Calculated properties

| crystal | space group | system | functional | remark | result | experiment |
|---|---|---|---|---|---|---|
| HgO4Zn3 | #31 | - | HISS | - | calculated gap between filled and empty levels 2.008 eV | - |
| Ga5P4Sb(010) surface | #8 | t_film = 7.9 Å | HSE06 hybrid DFT | - | ionization potential 5.58 eV | - |
| Ba2In7Al | P-4m2 | neutral Ba vacancy, 30-atom cell, from the pure elements | HSE06 hybrid DFT | doubtful: it includes the strain energy of another functional's geometry | defect formation energy 2.99 eV | - |
| In3GaPSb3 | R3m | - | GGA-PBEsol | - | density of states within about 0.4 eV of the Fermi level 0.068 states/eV per atom | - |
| Cd2Cl7Rb3(100) surface | #139 | t_film = 7.8 Å | r2SCAN+D4 | - | electron affinity 3.09 eV | - |
| Nb3Pd | Cmmm | (010) surface, 8.7 Å film | r2SCAN meta-GGA | - | surface energy 2.25 J/m² | - |
| palladium diselenide | #205 | vanadium-on-Pd substitution, 1 out of 8 | TASK | - | density of states within about 0.4 eV of the Fermi level 0.585 states/eV per atom | - |
| ZnTe | F-43m | Cd substituting for Zn, 6.25% Cd | DD-RSH-CAM | - | calculated widest gap near the Fermi level 2.425 eV; calculated gap between filled and empty levels 2.425 eV | undoped ZnTe (F-43m): band gap 2.26 eV |
| MnNi5Sb | #123 | Re-on-Mn substitution, 1 out of 4 | r2SCAN meta-GGA | - | density of states within about 0.4 eV of the Fermi level 0.661 states/eV per atom; spin polarisation near the Fermi level -1.83 %; net spin moment of the cell 16.89 μB; largest spin moment on one atom 3.796 μB | - |
| Ca4Sb2N | I4/mmm | - | TM | doubtful: it includes the strain energy of another functional's geometry | energy of formation -1.03 eV per atom | - |
| BaPdSi3 | I4mm | (100) surface, 4.4 Å film | PBEsol+DMFT | - | largest lasting moment of a d shell in the paramagnet 0.000 μB; largest instantaneous moment of a d shell 0.703 μB; mass enhancement of the quasiparticles 1.004 | - |
| CdHg2S3(100) surface | #44 | t_film = 6.2 Å | r2SCAN meta-GGA | - | calculated band gap 1.43 eV | - |